First-principles data

compound  symmetry  case  functional  remark  result  expt.
Sr3Te2O9  R-3c  -  GGA-PBE  -  computed energy band gap 2.4 eV  -
AuB2C2Li  P-3m1  -  r²SCAN  -  D(E) averaged from about 0.2 eV below to about 0.2 eV above E_F 0.237 states/eV per atom  -
Al4N3P  Pm  +1.5% biaxial strain in the (001) plane  HSE06@PBE  -  computed energy band gap 1.4 eV  -
CoHf9In14Mn6  Fm-3m  -  GGA-PBE  -  magnetization M 0.2 μ_B/atom  -
ordered Ge0.75Si0.25  R-3m  +1.5% biaxial strain in the (0001) plane  r²SCAN  -  strain energy 5.932 meV atom⁻¹; mean in-plane stress σ_∥ (positive = tensile) 2.775 GPa  -
Br2Cl2Ta  Cm  at 3 GPa  PBE+D3(BJ)  -  volume per atom 24 A^3/atom  -
wurtzite indium arsenide  P63mc  -  GFN1-xTB (tight binding)  -  modulus of rigidity (Hill average) 14.94 GPa; polycrystalline Young's modulus (Hill) 40.97 GPa; E − E_ZB -3.10 meV atom⁻¹; isotropic Poisson ratio (VRH) 0.371; empirical-model Hv 2.256 GPa; aggregate compressional wave velocity V_P 3.609 km/s  InAs (F-43m): shear modulus = 28 GPa, Young's modulus = 74 GPa, Poisson's ratio = 0.282 (isotropic average of measured elastic constants), longitudinal speed of sound = 4.2 km/s; InAs (sphalerite, F-43m): Vickers hardness = 3.3 GPa
tantalum carbide  P63/mmc  -  r2SCAN+rVV10  doubtful: it includes the strain energy of another functional's geometry  formation energy per atom -0.6 eV per atom  TaC (Fm-3m): formation enthalpy = -35 kcal/mol (298 K)
Pb3Se2Te  C2/m  +1% biaxial strain in the (001) plane  LDA  -  distance from tellurium to the furthest atom in its first coordination sphere 3.169 Å; lattice strain Δd/d_0 of the (001) planes -0.915 %  -
Cd2NiSe4Zn  Pm  -  GGA-PBE  -  mean Ni-site bond distance (CN = 4) 2.419 Å  -
Cd4S3SnTe2  I4mm  at 1 GPa  PET-OMat-S (machine-learned potential)  -  volume per atom 25 A^3/atom  -
LaYSc2O6  I-42m  -  rSCAN  -  conduction-band effective mass 0.95 m0  -
Ga2Sb3N4As  Imm2  -  TPSS  -  computed energy band gap 0.0 eV  -
ordered Na0.25Li1.75O  Cm  -  GGA-PBEsol  -  formation energy per atom -1.7 eV per atom  -
iron digermanide  Fmmm  -2% biaxial strain in the (110) plane  CHGNet 0.3.0 (machine-learned potential)  -  strain energy 4.494 meV atom⁻¹; mean in-plane stress σ_∥ (positive = tensile) -2.708 GPa  -
AsFK4  R-3m  -  GGA-PBEsol  -  density 2.322 g cm⁻³; average nearest-neighbour interatomic distance 2.878 Å; a 5.734 Å; cell length c 18.86 Å; d_avg (K site to first-shell neighbours) 3.446 Å  -
Co3Ru3TaW  P4mm  +0.75% biaxial strain in the (001) plane  r²SCAN  -  lattice strain Δd/d_0 of the (001) planes -0.820 %  -
aluminum nitride  Fm-3m  -1.5% biaxial strain in the (110) plane  r²SCAN  -  frequency of the lowest Γ-point optical mode (negative values denote imaginary frequencies) 473.5 cm-1  -
Ba2NbO6Sc  P4/mmm  +3% uniaxial strain along [110], other dimensions held  HSE06  -  computed direct band gap 1.795 eV  -
Co4Al3Fe  P4/mmm  +3% biaxial strain in the (100) plane  PW91  -  largest local magnetic moment (spin contribution) 2.825 μ_B  -
TiNbRh4Al2  Pmm2  -  PET-OMat-S (machine-learned potential)  -  formation energy per atom -0.6 eV per atom  -
L12 FePt3  Pm-3m  -  LDA (VWN)  not the ground state  D(E) averaged from about 0.2 eV below to about 0.2 eV above E_F 1.226 states/eV per atom; average band velocity magnitude at E_F 2.932 10⁵ m/s; spin polarisation in the vicinity of the Fermi level -38.41 %; largest local magnetic moment (spin contribution) 3.191 μ_B  ordered moment = 3.3 μB (Cu3Au type, for Fe, atomically ordered, neutron diffraction)
ordered K0.5Li0.5TaO3  R3  -  GGA-PBEsol  -  formation energy per atom -2.7 eV per atom  -
AsGeSe  -  free-standing 2D crystal, -1% uniaxial strain in its plane, at right angles to a shortest lattice vector  SevenNet-l3i5 (machine-learned potential)  -  strain energy 0.253 meV atom⁻¹; σ_2D (uniaxial, tensile positive) -0.182 N/m  -
HfO4W  Cmmm  -  LAK  doubtful: it includes the strain energy of another functional's geometry  formation energy per atom -2.8 eV per atom  -
ordered Ta0.5Nb0.5WSe4  P-6m2  -  PBE+D3(BJ)  -  volume per atom 21 A^3/atom  -
ordered Sn0.5Ge0.5S1.75Se0.25  P3m1  at 4 GPa  PBE+D3(BJ)  -  change in cell volume -8.755 %  -
BeCSeSi  -  free-standing 2D crystal, on the lattice of BeSiCTe  RPBE+D3+SOC  doubtful  EA 4.3 eV  -
Zn2SSe  R3m  -  GGA-PBEsol  -  a 3.883 Å; cell length c 19.04 Å; density 4.845 g cm⁻³; average nearest-neighbour interatomic distance 2.348 Å; shortest bond length from Zn to its first coordination sphere 2.315 Å; distance from zinc to the furthest atom in its first coordination sphere 2.439 Å  -
Ca2MoO6Ti  I4/m  -  rSCAN  doubtful  magnetization M 0.2 μ_B/atom  -
SnTa3Te6  P63/mcm  -  r²SCAN  doubtful: it includes the strain energy of another functional's geometry  formation energy per atom -0.3 eV per atom  -
CrN3NbTi  P3m1  -  GGA-PBEsol  -  D(E) averaged from about 0.2 eV below to about 0.2 eV above E_F 0.403 states/eV per atom; spin polarisation in the vicinity of the Fermi level -8.23 %; largest local magnetic moment (spin contribution) 2.220 μ_B  -